DFT results

r²SCAN+U predicts that Co1 La2 O5 (space group Pnma) has an E$_{form}$ of -2.7 eV/atom.
r²SCAN+rVV10 predicts that K1 Rb3 Se6 Th2 (space group C2/m) has an E$_{form}$ of -1.8 eV/atom.
r²SCAN gives VPdPtAu (space group P4mm) an E$_{form}$ of -0.3 eV/atom.
r²SCAN+rVV10 gives Ca2 Se6 Y3 (space group C2/m) an E$_{form}$ of -2.2 eV/atom.
r²SCAN predicts that Ba1 La1 Sn3 (space group Cmcm) has an E$_{form}$ of -0.7 eV/atom.
r²SCAN gives Ni1 Pt6 Rh2 (space group C2/m) an E$_{form}$ of 0.0 eV/atom.
r²SCAN+rVV10 gives K2NdP2S7 (space group P21/c) an E$_{form}$ of -1.2 eV/atom.
r²SCAN+rVV10 gives C$_{8}$H$_{8}$N$_{6}$NiS$_{2}$ (space group P2$_{1}$/c) an E$_{form}$ of 0.0 eV/atom.
r²SCAN predicts that Fe19 P12 Sc4 Ta1 (space group Pm) has an E$_{form}$ of -0.6 eV/atom.
r²SCAN+rVV10 gives Ag1 Fr2 P1 S4 (space group P$\bar{1}$) an E$_{form}$ of -0.9 eV/atom.
r²SCAN predicts that Ga12 Pd1 Y4 (space group Im$\bar{3}$m) has an E$_{form}$ of -0.6 eV/atom.
r²SCAN gives Al1 Co2 Fe1 (space group P4/mmm) an E$_{form}$ of -0.4 eV/atom. In experiments on Al1 Co2 Fe1 (alloy, Pm-3m), the formation enthalpy is -90 kJ/mol (298 K, high-temperature direct synthesis calorimetry).